First-principles data

Q: What does GW (G0W0 from r2SCAN) give for Ca3Ti2O7 in Cmc21?
A: The calculated band-gap energy is 4.46 eV.
In experiments on Ca3Ti2O7 (Cmc21), the band gap is 3.94 eV (single crystal, 300 K, optical absorption).

Task: estimate the DFT-HSE06 result for NaEuPS4 in P21/m.
Answer: calculated band-gap energy 2.08 eV